First-principles data

RbNa2(O2)2 (P1) by HSE06 hybrid DFT => max. abs. magnetic moment per O atom (within atomic spheres) 0.26 μB
cobalt ludwigite (Co3O2(BO3)) by HSE06 hybrid DFT => max. abs. magnetic moment per Co atom (within atomic spheres) 2.59 μB, max. abs. magnetic moment per O atom (within atomic spheres) 0.10 μB; vs measured: ordered moment 3.8 μB (for Co, the largest of four cobalt sites, at a low temperature, by neutron diffraction)